We ran PET-OMat-S (machine-learned potential) on MgSc3Au2 in P4/mmm (remark: without LO-TO splitting) and found that its highest optical phonon frequency at Γ is 258 cm^-1.
We ran HSE on GaAl4N5 in Immm and found that its computed direct band gap is 4.914 eV.
When Sb_Se (site 3 of 3) in ordered KTe0.5Se1.5 in P21/c (1-in-12 replacement) is calculated with GGA-PBEsol (remark: doubtful), the total spin moment per cell is 0.331 Bohr magnetons and the largest local magnetic moment (spin contribution) is 0.052 Bohr magnetons.
We ran r²SCAN on Pd5S in P-1 and found that its cell volume per atom is 14.9 Å3/atom.
We ran HSE on V_Zr (q = 0) in Zr2Zn3 in P4/mbm (30-atom cell, Zr-rich growth conditions) (remark: doubtful: it includes the strain energy of another functional's geometry) and found that its ΔE_f is 3.65 eV.
We ran vdW-DF2 on Si_Ag in chalcopyrite silver indium selenide (1-in-10 replacement) (remark: doubtful) and found that its computed width of the largest electronic gap close to E_F is 0.348 eV. As measured, undoped AgInSe2 (I-42d) has a band gap of 1.2 eV.
When AuCuZn2 in Pmmn is calculated with r²SCAN, the unit cell dimension a is 4.408 Å, the b is 5.581 Å, the unit-cell edge length c is 4.583 Å, the ρ is 11.53 g/cc, the avg. NN distance r_NN is 2.665 Å and the shortest interatomic distance d_min is 2.665 Å.
We ran r²SCAN on the (001) surface of AgS2 in Pa-3 (12.2 Å film) and found that its surface energy is 0.30 J/m².
When TeSO4 in Ima2 is calculated with GGA-PBEsol (remark: without LO-TO splitting), the highest optical phonon frequency at Γ is 930 cm^-1.
When Mg_i (q = 0) in MgPb3S4 in C2/m (simulation box of 48 atoms) is calculated with HSE, the computed energy gap between occupied and unoccupied states is 0.000 eV.
We ran SCAN+rVV10 on a (10-10) slab of Ca2Ag (~7 Å thick, outermost Ca replaced by Mg) and found that its work function is 3.20 eV.
When Sc2Pt4AlSi in Amm2 is calculated with GGA-PBEsol, the cell volume per atom is 15.9 Å3/atom.
When a (100) slab of CaY2Zn2 (~12 Å thick, indexed on the ordered crystal's axes) is calculated with HSE, the density of states N(E) averaged over approximately E_F ± 0.2 eV is 0.713 states/eV per atom.
When La2Mn5B4 in Fmmm is calculated with BEEF-vdW, the density of states N(E) averaged over approximately E_F ± 0.4 eV is 0.712 states/eV per atom, the spin polarization P close to the Fermi level is -44.43 % and the largest local magnetic moment (spin contribution) is 2.355 Bohr magnetons.
We ran r²SCAN on VNi2Al in Fm-3m and found that its cell volume per atom is 11.9 Å3/atom.
When Ag substituting for Po in Hg2PoTe in P4/mmm (1 in 8) is calculated with N12 (remark: doubtful: it includes the strain energy of another functional's geometry), the energy of substitution is 0.43 eV.
When Zn_Al in BeAl2SiN4 in I-42m (1-in-16 replacement) is calculated with GGA-PBEsol, the computed width of the largest electronic gap close to E_F is 2.998 eV and the computed energy gap between occupied and unoccupied states is 0.000 eV.
When SrPdAgSi2 in I-4m2 is calculated with GGA-PBEsol, the enthalpy of formation is -0.55 eV/atom.
When TaW3Mo8 in Immm is calculated with HSE, the density of states N(E) averaged over approximately E_F ± 0.4 eV is 0.394 states/eV per atom.
We ran HSE on TiCoAl4(010) surface in Amm2 (thickness t = 3.9 Å) and found that its work function is 4.36 eV.
We ran GGA-PBEsol on Pt2NiSi4(11-20) surface in R-3m (thickness t = 9.4 Å) and found that its surface energy is 1.48 J/m².
We ran PET-OMat-S+D3(BJ) (machine-learned potential) on Hg substituting for In (site 2 of 3) in In3Ga4AlN8 in R3m (1 in 9) and found that its energy of substitution is 2.95 eV.
When BaBe2N2 in I4/mcm is calculated with r²SCAN, the unit cell dimension a is 5.645 Å and the unit-cell edge length c is 8.433 Å. In the lab, it shows a = 5.665, c = 8.394 Å (powder, Rietveld refinement).
We ran vdW-DF2 on Cu_Ca in calcium fluoride in Fm-3m (1-in-8 replacement) (remark: doubtful: it includes the strain energy of another functional's geometry) and found that its energy of substitution is 8.45 eV.
When Ru_Al (q = 0) (site 2 of 2) in Ba2RuAlO6 in R-3m (simulation box of 40 atoms) is calculated with HSE12s (remark: not the ground state; doubtful), the computed width of the largest electronic gap close to E_F is 1.077 eV.
When rocksalt zirconium nitride in Fm-3m is calculated with r²SCAN, the density of states N(E) averaged over approximately E_F ± 0.2 eV is 0.323 states/eV per atom and the mean carrier speed at the Fermi energy is 10.48 10⁵ m/s.
We ran r²SCAN on the (10-10) surface of V2Fe3Si in P63/mmc (12.0 Å film) (remark: doubtful) and found that its density of states N(E) averaged over approximately E_F ± 0.2 eV is 0.786 states/eV per atom, its spin polarization P close to the Fermi level is 5.44 % and its largest local magnetic moment (spin contribution) is 3.131 Bohr magnetons.
We ran GGA-PBEsol on Al substituting for Ga (site 4 of 4) in Sc2TiGa9 in P4/mmm (1 in 18) and found that its density of states N(E) averaged over approximately E_F ± 0.4 eV is 0.397 states/eV per atom.
When Sb_Cd (site 1 of 2) in ordered Cd0.75Zn0.25Te in I-42m (1-in-12 replacement) is calculated with r²SCAN (remark: doubtful: the moment doesn't fit the electron count, so bands are partly filled on this k-mesh), the total spin moment per cell is 0.707 Bohr magnetons and the largest local magnetic moment (spin contribution) is 0.208 Bohr magnetons.
When Zr5MoRh4 in P4/mmm is calculated with GGA-PBEsol, the K_0 is 177 GPa.
When Y2Pt3Cu in P63/mmc is calculated with GGA-PBEsol, the K_0 is 162 GPa.
When V_O (q = 0) (2-fold site) in Sr3Ta2O8 in R-3m (relative to the pure elements, supercell of 52 atoms) is calculated with GGA-PBEsol, the ΔE_f is 5.41 eV.